Within r2SCAN+rVV10, C5H6N2S (space group C2/c) is found to have an effective mass of electrons at an angle of 21° to [101] of 3.6 m0, an electron effective mass along the b axis of 15 m0 and an effective mass of electrons at an angle of 8° to [10−1] of 32 m0.
orthorhombic Ag4(SeO4)I2 (space group Pna21, #33) was studied in DFT (r2SCAN), where its valence-band separation Ev1 − Ev2 equals 0.00 eV.
Within r2SCAN+rVV10, trigonal CsKNaSb (space group P-3m1, #164) is found to have a n(Sb 5p) per atom summed over filled states of 4.7 and a normalized first moment of the occupied Sb 5p projected density of states about the VBM of -0.45 eV.
monoclinic Sr3Th2HfP6 (space group C2/m, #12) was studied in r2SCAN+rVV10, where its effective mass of electrons equals 0.26 m0.
NiPt (space group Cm) was studied in DFT (r2SCAN), where its magnetization M equals 0.61 μB per atom. In the lab, Ni0.5Pt0.5 (alloy, Fm-3m) shows a saturation moment per atom of 0.22 μB (average moment per atom).
Ca2Zn2Al3 (space group C2/m) was studied in DFT (r2SCAN), where its unsigned quadrupole coupling constant (QCC) of Zn equals 8.53 MHz and its highest zero-field quadrupole resonance frequency of the Zn nuclei equals 2.51 MHz.
cubic hafnium dioxide (space group Fm-3m, #225) was studied in DFT (r2SCAN), where its valence-band separation Ev1 − Ev2 equals 1.43 eV.
YNi2Si (space group Pnma) was studied in DFT (r2SCAN) (remark: metallic, and in good metals electrons carry most of the heat), where its Pugh's ratio B/G equals 2.34, its P-wave velocity VP equals 5.79 km s⁻¹, its transverse wave speed cT equals 3.02 km s⁻¹, its Debye velocity equals 3.38 km s⁻¹, its Debye temperature equals 408 K and its κL,min equals 1.1 W m⁻¹ K⁻¹.